Simulation summary

According to PBE+D3(BJ), demicheleite-(Br) (bismuth sulfobromide) (uniaxial strain ∥ [001]: -2.4%) has a longest Br bond length in the first coordination shell of 3.036 Å and a mean transverse strain ε$_{trans}$ of 0.770 %.
At the revPBE level, the scandium ruthenium germanide ScRuGe$_2$ in Fm$\bar{3}$m shows a calculated bandgap of 0.0 eV.
At the WC level, the magnesium zinc oxide Mg$_2$ZnO$_3$ in Immm (under biaxial strain of +2% in the (010) plane, other dimensions fixed) shows a calculated minimum vertical band gap of 2.894 eV.
According to optB88-vdW, C2 Ge1 Pb3 in Imm2 has an E$_{form}$ of 1.1 eV per atom.
At the optB88-vdW level, ordered PtMoSe$_{0.5}$Te$_{3.5}$ in Pm shows a D(E) averaged from about 0.4 eV below to about 0.4 eV above E$_F$ of 0.433 states/eV per atom.
According to r2SCAN, a 2D form of cadmium iodide (in-plane ε$_{xx}$ = ε$_{yy}$ = +2%) has a harmonic average of the effective mass of holes over crystal directions of 0.668 m0, an E(ε) − E(0) of 4.518 meV/atom and a mean in-plane 2D stress (positive = tensile) of 0.682 N/m.
According to r2SCAN, Sr2PbTi3O9 in P4/mmm (+1% biaxial strain in the (001) plane, other dimensions held) has a mean nearest-neighbour (NN) spacing of 2.130 Å, a shortest Ti–neighbor distance in the first coordination shell of 1.953 Å and a longest Ti bond length in the first coordination shell of 1.980 Å.
At the HSE06@PBE level, O5 Pd1 Se2 in C2/c ((010) in-plane biaxial strain of -3%) shows a calculated bandgap of 2.4 eV.
At the r2SCAN level, MnP-type platinum monogermanide in Pnma ((001) in-plane biaxial strain of -0.8%) shows a D(E) averaged from about 0.2 eV below to about 0.2 eV above E$_F$ of 0.245 states/eV per atom, an E(ε) − E(0) of 1.756 meV/atom and an average in-plane normal stress (+ tensile, − compressive) of -1.959 GPa.
At the PBEsol level, ordered In$_{0.2}$Al$_{0.8}$P in R3m shows a harmonic average of the effective mass of holes over crystal directions of 0.362 m0.
According to GFN1-xTB (tight binding), C8 Si7 Zr1 in P3m1 has an atomic volume of 12 Å3/atom.
According to PBE, tetragonal perovskite RbTaO3 in P4mm has a lowest optical-branch frequency at the BZ center (negative for an imaginary mode) of 76.87 cm^-1, an ε$_∞$ (isotropic average) of 5.042, a static refractive index n(0) averaged over directions of 2.245 and a birefringence Δn (n$_e$ − n$_o$) of -0.197.
According to PBE, As1 Li2 N1 Pb1 in P4/mmm (remark: without LO-TO splitting) has a top zone-centre optical mode of 512 cm^-1.
At the PBEsol level, a 2D form of cupric oxide (remark: without LO-TO splitting) shows a top zone-centre optical mode of 608 cm^-1.
According to PBE, intermetallic Ti$_2$PtCu in P4/mmm (remark: doubtful) has a Fermi velocity averaged over the Fermi surface of 2.491 10⁵ m/s.
At the PBE+U level, Ba2FeTaO6 in Fm-3m shows a net magnetic moment μ of 0.5 Bohr magnetons per atom.
According to PBE, intermetallic Ru$_2$CoNiAl$_4$ in R$\bar{3}$m (uniaxial strain ∥ [0001]: +1.2%) has a cell parameter a of 4.146 Å, a cell parameter along the c axis of 20.59 Å, a mass per unit volume of 6.948 g/cc, a mean nearest-neighbour (NN) spacing of 2.531 Å, a shortest Co–neighbor distance in the first coordination shell of 2.531 Å and a longest Co bond length in the first coordination shell of 2.547 Å.
At the HSE03 level, alpha-V2O5 in Pmmn shows a calculated minimum vertical band gap of 3.331 eV. Measurements on it find a smallest direct gap of 2.3 eV (powder, diffuse reflectance).
According to PBE, intermetallic Hf$_2$Pd in I4/mmm has an in-plane ρλ product of 12.38 10⁻¹⁶ Ω m² and a c-axis resistivity–mean free path product of 12.28 10⁻¹⁶ Ω m².
According to LDA, LaAlPAs in P3m1 has a lowest optical-branch frequency at the BZ center (negative for an imaginary mode) of 27.43 cm^-1.
At the PBE level, SrPbRu2O6 in Imm2 shows a cell parameter a of 5.594 Å, a unit-cell parameter b of 7.897 Å, a cell parameter along the c axis of 5.685 Å, a mass per unit volume of 7.842 g/cc and a mean nearest-neighbour (NN) spacing of 2.111 Å.
According to PBEsol+D3, ordered Mg$_{0.5}$Cd$_{0.25}$Zn$_{0.25}$O in Pm ((001) in-plane biaxial strain of +1.6%) has a calculated bandgap of 1.2 eV.
At the LDA level, the nickel gallium arsenide Ni$_2$GaAs in Pmn2$_1$ (+2% [010] uniaxial strain, lateral dimensions fixed) shows a calculated bandgap of 0.0 eV.
At the HSEsol level, As1 In6 P5 in Cm shows a calculated bandgap of 1.1 eV.
According to r2SCAN, Ge1 Mo1 Si5 W2 in Cm ((100) in-plane biaxial strain of +1%) has an atomic volume of 14 Å3/atom.
According to revPBE, intermetallic MgY$_2$NiCu in Cmmm has an atomic volume of 21 Å3/atom.
At the PET-OMAD-S (machine-learned potential) level, the hafnium molybdenum oxide HfMoO$_5$ in Pmn2$_1$ (pressurized to 2 GPa) shows an atomic volume of 14 Å3/atom.
At the PET-MAD-S 1.6 (machine-learned potential) level, C3 Ge2 Si5 in I$\bar{4}$m2 (remark: without LO-TO splitting) shows a top zone-centre optical mode of 739 cm^-1.
According to LDA, aluminum nitride in P6$_3$/mmc has an atomic volume of 14 Å3/atom. Experiment gives AlN (P63mc) a volume of 10.43 Å³/atom (diffraction).
According to PBEsol, the vanadium aluminum selenide V$_4$AlSe$_8$ in F$\bar{4}$3m has a net magnetic moment μ of 0.4 Bohr magnetons per atom.
At the PBE level, the cobalt zinc oxide CoZnO$_2$ in Cm ((001) in-plane biaxial strain of -3%) shows a net magnetic moment μ of 0.8 Bohr magnetons per atom.
At the PBEsol level, ordered Si$_{0.25}$Ge$_{0.75}$O$_2$ in Immm shows a conduction-band effective mass of 0.28 m0.